- ZnMg₃Se₄ (P4̄3m), Te(Se), Te doping level: 6.25%: HSE06 lattice constant a 5.922 Å, mean distance from the doped site to its 4 nearest neighbours 2.717 Å, change in volume per atom 1.535 %
- Mo₃NbSSe₇ (P3m1), Cl(S), 1/4 substitution: r2SCAN+rVV10 lattice constant a 3.334 Å, lattice constant c 25.82 Å, mean distance from the doped site to its 3 nearest neighbours 2.521 Å, change in volume per atom 0.052 %
- Y4PdNi (C2/c): r2SCAN lattice constant a 8.894 Å, lattice constant b 13.35 Å, lattice constant c 6.310 Å, density 5.638 g/cm³, mean distance to the nearest neighbour 2.823 Å, β of the conventional cell 125.0 °
- PtY₂Si₃ (P6/mmm), Zr(Y) (next to 12 Si), 1/8 substitution: r2SCAN lattice constant a 8.076 Å, lattice constant c 4.068 Å, mean distance from the doped site to its 12 nearest neighbours 3.061 Å, change in volume per atom -1.740 %
- TiCu₂Ag₂S₄ (I4̄2m), Hf(Ti), 1/4 substitution: r2SCAN lattice constant a 5.557 Å, lattice constant c 11.74 Å, mean distance from the doped site to its 4 nearest neighbours 2.377 Å, change in volume per atom 1.454 %
- MgCa₄ (Cc): r2SCAN lattice constant a 10.11 Å, lattice constant b 10.11 Å, lattice constant c 7.789 Å
- AlZnTi₃ (C2/c), In(Al), 1/6 substitution: r2SCAN lattice constant a 3.938 Å, lattice constant b 20.86 Å, lattice constant c 3.939 Å, mean distance from the doped site to its 12 nearest neighbours 2.889 Å, change in volume per atom 1.286 %
- γ-GaSe (R3m), Te substituting for Se (site 2 of 2), 1 in 14: r2SCAN+D3(BJ) lattice constant a 3.777 Å, lattice constant c 24.21 Å, mean distance from the doped site to its 3 nearest neighbours 2.626 Å, change in volume per atom 1.849 %
- HgCdTe₂ (I4̄2d), Au(Cd), 1/8 substitution: r2SCAN lattice constant a 6.558 Å, lattice constant c 13.02 Å, mean distance from the doped site to its 4 nearest neighbours 2.731 Å, change in volume per atom -1.167 %
- chalcopyrite SnCdSb₂: r2SCAN lattice constant a 6.570 Å, lattice constant c 12.97 Å, density 5.633 g/cm³, mean distance to the nearest neighbour 2.830 Å, shortest distance between two atoms 2.828 Å
- Sc₃Te₄ (C2/m): r2SCAN lattice constant a 15.32 Å, lattice constant b 4.138 Å, lattice constant c 7.238 Å, density 5.281 g/cm³, mean distance to the nearest neighbour 2.915 Å, β of the conventional cell 117.8 °
- In5GaNAs5 (P1), Sn substituting for In (site 5 of 5), 1 in 10: r2SCAN lattice constant a 4.146 Å, lattice constant b 7.182 Å, lattice constant c 10.98 Å, mean distance from the doped site to its 4 nearest neighbours 2.607 Å, change in volume per atom 0.745 %
- NbTa₅Ti₂ (I4/mmm): r2SCAN lattice constant a 6.591 Å, lattice constant c 6.538 Å
- ZnNi₆Ru (P4/mmm): PBEsol lattice constant a 3.530 Å, lattice constant c 7.060 Å, density 9.787 g/cm³, mean distance to the nearest neighbour 2.487 Å, mean distance from Ni to its 12 nearest neighbours 2.496 Å
- rhombohedral BiBaO₃: r2SCAN lattice constant a 6.196 Å, lattice constant c 14.96 Å, density 7.900 g/cm³, mean distance to the nearest neighbour 2.264 Å, shortest distance between two atoms 2.126 Å [measured: a = 6.173, c = 15.015 Å (diffraction); BiBaO3 (orthorhombic): density = 7.88 g/cm³]
- Ba₃SbClBr₂ (P4/mmm): HSE06 lattice constant a 6.715 Å, lattice constant c 6.803 Å, density 3.946 g/cm³, mean distance to the nearest neighbour 3.358 Å, mean distance from Sb to its 6 nearest neighbours 3.372 Å